formula; space group; system; functional; mean atomic volume [Å3/atom]; experimental value
orthorhombic Ag3In3Sb2; Pmm2, #25; at 4 GPa; DFT (PBE); 22.7; -
trigonal ReMoS2Te2; P3m1, #156; -; rVV10; 21.9; -
wurtzite AlSb; P63mc; -2% biaxial strain in the (10-10) plane; DFT (PBE); 29.4; unstrained AlSb (F-43m): volume 28.86 Å³/atom (diffraction)
high quartz (SiO2); -; -0.5% uniaxial strain along [0001]; DFT (PBE); 14.0; unstrained SiO2 (P6222): volume 13.23 Å³/atom (diffraction)
Y3NbO7; Cmmm; -; DFT (PBE); 13.6; -
hexagonal Y5Si3C; P63/mcm, #193; +1.2% uniaxial strain along [1-100]; DFT (PBE); 22.2; -
LaScS3; P3m1; -; DFT (PBEsol); 22.3; -
trigonal YLuO3; P3m1, #156; +1.6% uniaxial strain along [0001]; DFT (PBEsol); 12.8; -
AgCu2Sb; F-43m; -; r2SCAN meta-GGA; 16.6; -
tetragonal Ba3Ti2SnO9; P4/mmm, #123; -; rigid-ion Morse (force field); 13.2; -
orthorhombic Nb2CSi; Pmmn, #59; at 3 GPa; PET-MAD-S 1.6 (machine-learned potential); 13.8; -
LiIn; Pm-3m; -; PET-OMat-S (machine-learned potential); 19.8; LiIn (Fd-3m): volume 19.53 Å³/atom (diffraction)